Calculated properties

formula  symmetry  case  method  formation energy per atom [eV atom⁻¹]  lab value
BaBiIO2  C2/m  -  r2SCAN+rVV10  -2.05  -
B3Br15Nb2  P3  -  r2SCAN+D4  -0.73  -
bismuth tellurium bromide  Pnma  -  r2SCAN+D4  -0.52  BiTeBr (P3m1): formation enthalpy -127.2 kJ/mol (298 K, from decomposition vapour pressure data)
F6K2NiZn  P4/mmm  -  r2SCAN+U  -2.76  -
cobalt dihydroxide  C2/m  -  r2SCAN+rVV10  -1.05  Co(OH)2 (phase not stated): formation enthalpy -539.7 kJ/mol (precipitated)
AsGaO3  R-3  -  DFT-r2SCAN  -1.65  -
FNaRaS  P4/nmm  -  DFT-r2SCAN  -2.57  -
sodium wolframate  C2/c  -  DFT-PBE  -2.10  Na2WO4 (Fd-3m): formation enthalpy -370.2 kcal/mol (298 K)
BrClIr2Se2  Pmm2  -  r2SCAN+rVV10  -0.42  -
GeLi2MgS4  Pmn21  -  DFT-r2SCAN  -1.20  -
AlNaTe2  P-4m2  -  DFT-r2SCAN  -0.78  -
BaIn2Rh3  P6/mmm  NM calculation  DFT-r2SCAN  -0.46  -
ilmenite-type Cl3MgNa  -  -  r2SCAN0  -2.17  -
As2CsMn2Na  P4/nmm  -  r2SCAN+rVV10  -0.62  -
AcClS  Pca21  -  DFT-r2SCAN  -2.69  -
AlSbSrTe4  Pmma  -  DFT-r2SCAN  -0.71  -
Nb2I7Br  Cm  -  r2SCAN+D4  -0.65  -
Co2TeO6  P21/c  -  r2SCAN+U+rVV10  -1.09  -
ZrCoGaAl4  P4/mmm  -  DFT-r2SCAN  -0.50  -
Ti2Ni2GeSi  Pmc21  -  DFT-PBE  -0.77  -
Co2LaPt3  Pmma  -  DFT-r2SCAN  -0.59  -
F6MoNi  R-3  -  DFT-r2SCAN  -2.54  -
BiLaO6Ra2  R-3  -  r2SCANh  -2.54  -
lithium trifluoroberyllate  Pnma  -  r2SCAN0  -3.27  LiBeF3 (phase not stated): formation enthalpy -394.55 kcal/mol (298 K)
magnesium titanium trioxide  R32  -  r2SCAN+U  -3.20  MgTiO3 (R-3): formation enthalpy -1576.2 kJ/mol
Co2H6LiTa  Fm-3m  -  DFT-r2SCAN  -0.03  -
AuH5K2Na  I4/mcm  -  DFT-r2SCAN  -0.15  -
BrRhTe  C2/m  -  r2SCAN+rVV10  -0.54  -
CsHS2V2  P4/mmm  -  r2SCAN+rVV10  -1.13  -
GePbPo2  R3m  -  r2SCAN+rVV10  -0.09  -
F4GaTl  P4/mbm  -  HSEsol  -2.50  -
AsEuLi  P63/mmc  -  r2SCAN+rVV10  -1.21  -